First-principles data

tetragonal zircon bismuth vanadate (I4₁/amd)
functional: LAK
length of lattice vector a: 7.362 Å
c-axis lattice parameter: 6.522 Å
expt.: a = 7.3, c = 6.457 Å (powder)

zincblende beryllium sulfide
functional: DFT-LDA
ΔHf: -1.15 eV atom⁻¹
expt.: formation enthalpy = -55.8 kcal/mol (298 K)

triclinic copper tungstate, r2SCAN-optimized structure
functional: r2SCAN0
calculated smallest direct band-gap energy Eg,dir: 4.96 eV

GaMo4S8 (F-43m)
functional: rVV10
ΔHf: -0.82 eV atom⁻¹

MgZn2-type HfMn₂
functional: RPBE
remark: in its own antiferromagnetic order
magnetization M: 0.00 μ_B/atom

zincblende indium antimonide (F4̄3m)
functional: SCAN
elastic tensor component C33: 62.7 GPa
elastic tensor component C44: 29.6 GPa
elastic tensor component C66: 29.6 GPa
expt.: C44 = 30.19 GPa (single crystal, 298 K)

orthorhombic gadolinium orthoferrite
functional: B3LYP
remark: of the electrons alone, at long wavelengths
real part of the refractive index: 2.33
birefringence magnitude: 0.0487

211 MAX phase Nb₂AlC
functional: revTPSS
length of lattice vector a: 3.095 Å
c-axis lattice parameter: 13.908 Å
expt.: a = 3.106 Å (powder, X-ray diffraction)

γ-tin nitride
functional: PBE0
atomic volume: 13.0 Å^3/atom

Nd3Ni13B2 (P6/mmm)
functional: BEEF-vdW
remark: 4f moments left out
Ni spin moment: 0.31 μB

Cs₃As (cesium arsenide) (P6₃cm)
functional: r2SCAN+rVV10
atomization energy per atom: 1.81 eV atom⁻¹

YBCO (Ba2YCu3O7)
functional: BLYP
atomic volume: 14.3 Å^3/atom
expt.: volume = 13.33 Å³/atom (diffraction)

NaIn(TeO₃)₂ (Pbca)
functional: AM05
calculated smallest direct band-gap energy Eg,dir: 3.06 eV

NiTa₂O₆ (nickel tantalate) (P4₂/mnm)
functional: DFT (PBE)
longitudinal velocity of sound: 6.00 km s⁻¹
shear-wave speed: 3.21 km s⁻¹
ΘD: 463 K

zinc-blende GaP (F-43m)
functional: PBE0
remark: of the electrons alone, at long wavelengths
real part of the refractive index: 2.96
birefringence magnitude: 0.000
expt.: refractive index = 2.964 (at 10000 nm)

HgSO₄ (mercuric sulfate) (Pmn2₁)
functional: rev-vdW-DF2
ΔHf: -1.07 eV atom⁻¹
expt.: formation enthalpy = -704.17 kJ/mol (298 K)

dwornikite (NiSO₄·H₂O)
functional: B3LYP
ΔHf: -1.33 eV atom⁻¹

LuCoC₂ (Amm2)
functional: HSE06 hybrid DFT
ΔHf: -0.19 eV atom⁻¹

α-ThSi2-type lanthanum disilicide
functional: HSE06 hybrid DFT
length of lattice vector a: 4.398 Å
c-axis lattice parameter: 13.477 Å
expt.: a = 4.28, c = 13.75 Å (C_c (ThSi2 type))

trigonal antimony triiodide
functional: r2SCAN meta-GGA
ΔHf: -0.39 eV atom⁻¹
expt.: formation enthalpy = -95.4 kJ/mol (298 K)

BaHgS₂ (Pmc2₁)
functional: DFT-LDA
length of lattice vector a: 4.151 Å
unit-cell parameter b: 14.031 Å
c-axis lattice parameter: 7.178 Å
expt.: a = 4.217, b = 14.409, c = 7.335 Å (296 K, diffraction, on the paper's own axes)

chalcopyrite cadmium germanium arsenide
functional: r2SCAN-L
atomic volume: 25.7 Å^3/atom

CsCl-type cesium bromide (Pm3̄m)
functional: optB88-vdW
incompressibility: 17 GPa
expt.: bulk modulus = 15.8 GPa

Pb₄V₂O₄(Se₂O₅)(SeO₃)₄ (Fdd2)
functional: HSE06, corrected for spin-orbit coupling
ΔHf: -1.20 eV atom⁻¹

SrBi₂Nb₂O₉ (strontium bismuth niobate) (Cmc2₁)
functional: r2SCAN+rVV10
ΔHf: -2.55 eV atom⁻¹

orthorhombic lanthanum indate
functional: r2SCAN meta-GGA
ΔHf: -2.81 eV atom⁻¹

PrRu4P12 (Im-3)
functional: HSE06+D3
atomic volume: 14.7 Å^3/atom

sigma-Ta₂Al
functional: PBE+D3
ΔHf: -0.26 eV atom⁻¹
expt.: formation enthalpy = -34.2 kJ/mol, or -0.118 eV/atom (298 K, Knudsen effusion mass spectrometry)

Ga₄SnSe₇ (Pc)
functional: r2SCAN0
length of lattice vector a: 7.621 Å
unit-cell parameter b: 6.721 Å
c-axis lattice parameter: 13.109 Å
lattice angle β: 106.36 °
expt.: a = 7.577, b = 6.666, c = 13.023 Å (293 K, X-ray diffraction, on the paper's own axes)

L12 LuPt₃ (Pm3̄m)
functional: DFT (PBEsol)
magnetization M: 0.00 μ_B/atom

SmPd₂Al₃ (P6/mmm)
functional: revPBE+D3
atomic volume: 17.2 Å^3/atom
expt.: volume = 17.76 Å³/atom (diffraction)

stephanite (Ag₅SbS₄)
functional: DFT (PBEsol)
calculated Eg: 0.61 eV
expt.: band gap = 1.62 eV (stephanite, powder, diffuse reflectance spectroscopy)